Simulation summary

EAM (force field) gives intermetallic Fe4CoPtNi2 (space group P4/mmm, tetragonal) (remark: doubtful: it relaxed to a cell whose proportions differ from the given one's by over 8%) an elastic tensor component C44 of 123.9 GPa, a νH of 0.345, a longitudinal wave velocity of the polycrystalline aggregate of 5.032 km s⁻¹, a speed of sound (shear waves, polycrystal) of 2.448 km s⁻¹ and a θD from the mean sound velocity of 363.2 K.
PET-OMat-S (machine-learned potential) gives intermetallic Fe2CoMn (space group P4/mmm, tetragonal) an elastic tensor component C44 of 145.9 GPa, a νH of 0.130, a longitudinal wave velocity of the polycrystalline aggregate of 5.053 km s⁻¹, a speed of sound (shear waves, polycrystal) of 3.296 km s⁻¹ and a θD from the mean sound velocity of 482.7 K.
PET-OMAD-S (machine-learned potential) gives Rb3BrI2 (space group P4/mmm) an elastic tensor component C44 of 5.44 GPa.
PET-OMAD-S (machine-learned potential) gives ordered TiS1.75Se0.25 (space group R3m, rhombohedral) an elastic tensor component C44 of 28.22 GPa.
PET-OMat-S (machine-learned potential) predicts that ordered RuGe0.25Si0.75 (space group R3, rhombohedral) has an elastic tensor component C44 of 74.49 GPa, a νH of 0.306, a longitudinal wave velocity of the polycrystalline aggregate of 5.897 km s⁻¹, a speed of sound (shear waves, polycrystal) of 3.117 km s⁻¹ and a θD from the mean sound velocity of 434.4 K.
Measurements on Ir (Fm-3m) find a longitudinal speed of sound of 5285 m/s (polycrystal, 293 K), a transverse speed of sound of 3.145 km/s (298 K, quasi-isotropic) and a Debye temperature of 420 K (calorimetric, fit of specific heat). Measurements on Ir (fcc, Fm-3m) find a Poisson's ratio of 0.26 (298 K, annealed). PET-OMat-S (machine-learned potential) predicts that hcp iridium has an elastic tensor component C44 of 72.99 GPa, a νH of 0.338, a longitudinal wave velocity of the polycrystalline aggregate of 4.765 km s⁻¹, a speed of sound (shear waves, polycrystal) of 2.356 km s⁻¹ and a θD from the mean sound velocity of 322.4 K.
GFN1-xTB (tight binding) gives InGa2Al2P5 (indium gallium aluminum phosphide) (space group R3m, rhombohedral) an elastic tensor component C44 of 31.10 GPa, a νH of 0.286, a calculated Vickers hardness (empirical relation) of 5.311 GPa, a longitudinal wave velocity of the polycrystalline aggregate of 5.881 km s⁻¹, a speed of sound (shear waves, polycrystal) of 3.219 km s⁻¹ and a θD from the mean sound velocity of 377.7 K.
MACE-MPA-0+D3(BJ) (machine-learned potential) predicts that ordered AlAs0.5P0.5 (space group R3m, rhombohedral) has an elastic tensor component C44 of 34.00 GPa.
PBE+D3(BJ) predicts that AlBAs2 (space group P-6m2, hexagonal) (remark: doubtful) has an elastic tensor component C44 of 8.93 GPa and a νH of 0.290.
PET-OMAD-S+D3(BJ) (machine-learned potential) gives InSbSe2Te (space group R3m, rhombohedral) an elastic tensor component C44 of 21.74 GPa and a νH of 0.324.
PET-MAD-S 1.6 (machine-learned potential) gives AuGaPAs (space group R3m, rhombohedral) an elastic tensor component C44 of 21.87 GPa, a νH of 0.347, a longitudinal wave velocity of the polycrystalline aggregate of 3.977 km s⁻¹, a speed of sound (shear waves, polycrystal) of 1.927 km s⁻¹ and a θD from the mean sound velocity of 230.1 K.
MACE-MPA-0 (machine-learned potential) predicts that KYSn2O6 (potassium yttrium tin oxide) (space group P4/mmm, tetragonal) has an elastic tensor component C44 of 78.46 GPa, a νH of 0.259, a longitudinal wave velocity of the polycrystalline aggregate of 6.886 km s⁻¹, a speed of sound (shear waves, polycrystal) of 3.925 km s⁻¹ and a θD from the mean sound velocity of 546.0 K.
GGA-PBEsol gives TlInSSe (space group R3m) an elastic tensor component C44 of 25.89 GPa, a νH of 0.302, a longitudinal wave velocity of the polycrystalline aggregate of 3.371 km s⁻¹, a speed of sound (shear waves, polycrystal) of 1.797 km s⁻¹ and a θD from the mean sound velocity of 204.1 K.
MACE-MPA-0 (machine-learned potential) gives Al5BSb6 (space group P3m1) an elastic tensor component C44 of 22.38 GPa, a νH of 0.311, a calculated Vickers hardness (empirical relation) of 3.756 GPa, a longitudinal wave velocity of the polycrystalline aggregate of 4.579 km s⁻¹, a speed of sound (shear waves, polycrystal) of 2.398 km s⁻¹ and a θD from the mean sound velocity of 262.9 K.
When Te (P3121) is measured, the C44 is 32.7 GPa (single crystal), the Poisson's ratio is 0.33 (hexagonal), the longitudinal speed of sound is 2610 m/s, the transverse speed of sound is 1.41 km/s (polycrystal, 98% dense, ultrasonic pulse-echo) and the Debye temperature is 152 K (calorimetric, handbook value). MS2 predicts that trigonal tellurium has an elastic tensor component C44 of 37.97 GPa, a νH of 0.188, a longitudinal wave velocity of the polycrystalline aggregate of 2.784 km s⁻¹, a speed of sound (shear waves, polycrystal) of 1.726 km s⁻¹ and a θD from the mean sound velocity of 177.2 K.
EAM (force field) gives intermetallic Mg2Co (space group P6222, hexagonal) (remark: doubtful: it relaxed to a cell whose proportions differ from the given one's by over 8%) an elastic tensor component C44 of 16.12 GPa, a νH of 0.366, a longitudinal wave velocity of the polycrystalline aggregate of 5.450 km s⁻¹, a speed of sound (shear waves, polycrystal) of 2.506 km s⁻¹ and a θD from the mean sound velocity of 314.4 K.
SevenNet-l3i5 (machine-learned potential) predicts that intermetallic CoNi2Cu2 (space group R3m, rhombohedral) has an elastic tensor component C44 of 54.27 GPa.
PET-OMAD-S (machine-learned potential) gives intermetallic La2CuAl (space group P4/mmm, tetragonal) (remark: doubtful: it relaxed to a cell whose proportions differ from the given one's by over 8%) an elastic tensor component C44 of 26.71 GPa and a νH of 0.373.
Experimentally, GeO2 (amorphous, vitreous) has a Poisson's ratio of 0.19 (77 K). Experimentally, GeO2 (rutile, P42/mnm) has a longitudinal speed of sound of 8.56 km/s (298 K) and a transverse speed of sound of 4.902 km/s (293 K, Hill average of single-crystal elastic constants, ultrasonic pulse). Experimentally, GeO2 (tetragonal, P42/mnm) has a Debye temperature of 870 K. GGA-PBE predicts that α-cristobalite GeO2 (space group P41212) has an elastic tensor component C44 of 42.00 GPa, a νH of 0.068, a longitudinal wave velocity of the polycrystalline aggregate of 3.754 km s⁻¹, a speed of sound (shear waves, polycrystal) of 2.556 km s⁻¹ and a θD from the mean sound velocity of 330.5 K.
PET-OMat-S (machine-learned potential) gives B2Te5 (space group I4/m, tetragonal) an elastic tensor component C44 of 12.53 GPa, a νH of 0.240, a longitudinal wave velocity of the polycrystalline aggregate of 3.010 km s⁻¹, a speed of sound (shear waves, polycrystal) of 1.761 km s⁻¹ and a θD from the mean sound velocity of 189.8 K.
In the lab, ZrO2 (P42/nmc) shows a Poisson's ratio of 0.31 (tetragonal, TZP ceramic). rigid-ion Morse (force field) gives tetragonal zirconium oxide (remark: doubtful: this method may have relaxed the cell to another structure than the given one) an elastic tensor component C44 of 111.2 GPa and a νH of 0.274.
Stillinger-Weber (force field) predicts that ordered Hg0.5Zn0.5S (space group P3m1, trigonal) has an elastic tensor component C44 of 22.90 GPa.
MACE-MPA-0+D3(BJ) (machine-learned potential) predicts that Cd2HgZn3S6 (cadmium mercury zinc sulfide) (space group P3m1, trigonal) has an elastic tensor component C44 of 14.82 GPa, a νH of 0.364, a longitudinal wave velocity of the polycrystalline aggregate of 4.239 km s⁻¹, a speed of sound (shear waves, polycrystal) of 1.958 km s⁻¹ and a θD from the mean sound velocity of 233.0 K.
MACE-MPA-0 (machine-learned potential) predicts that Hf3Bi2S3 (hafnium bismuth sulfide) (space group P-62m, hexagonal) has an elastic tensor component C44 of 36.90 GPa, a νH of 0.301, a longitudinal wave velocity of the polycrystalline aggregate of 3.420 km s⁻¹, a speed of sound (shear waves, polycrystal) of 1.825 km s⁻¹ and a θD from the mean sound velocity of 211.0 K.
PET-OMAD-S (machine-learned potential) predicts that GaBAs2 (space group P3m1, trigonal) has an elastic tensor component C44 of 43.90 GPa, a νH of 0.250, a calculated Vickers hardness (empirical relation) of 8.043 GPa, a longitudinal wave velocity of the polycrystalline aggregate of 5.472 km s⁻¹, a speed of sound (shear waves, polycrystal) of 3.157 km s⁻¹ and a θD from the mean sound velocity of 399.0 K.
SevenNet-0 (machine-learned potential) predicts that CaCuS2 (space group P4/mmm) has an elastic tensor component C44 of 6.10 GPa and a νH of 0.368.
SevenNet-0 (machine-learned potential) gives InBP2 (space group P-4m2, tetragonal) an elastic tensor component C44 of 33.59 GPa.
PET-OMat-S (machine-learned potential) gives La2FeCoSi2 (lanthanum iron cobalt silicide) (space group P-4m2, tetragonal) an elastic tensor component C44 of 29.58 GPa.
GGA-PBE gives Ga2AlSbAs2 (space group I-4m2) an elastic tensor component C44 of 44.01 GPa, a νH of 0.240, a calculated Vickers hardness (empirical relation) of 5.362 GPa, a longitudinal wave velocity of the polycrystalline aggregate of 4.688 km s⁻¹, a speed of sound (shear waves, polycrystal) of 2.742 km s⁻¹ and a θD from the mean sound velocity of 306.9 K.
SevenNet-0 (machine-learned potential) gives Ge11C (space group P3m1, trigonal) an elastic tensor component C44 of 21.40 GPa.
Stillinger-Weber (force field) predicts that Hg3SSeTe (space group P3m1, trigonal) has an elastic tensor component C44 of 16.25 GPa, a νH of 0.352, a longitudinal wave velocity of the polycrystalline aggregate of 3.001 km s⁻¹, a speed of sound (shear waves, polycrystal) of 1.435 km s⁻¹ and a θD from the mean sound velocity of 156.9 K.
MACE-MPA-0 (machine-learned potential) predicts that Cu2CdSnO4 (copper cadmium tin oxide) (space group P-3m1, trigonal) has an elastic tensor component C44 of 11.66 GPa.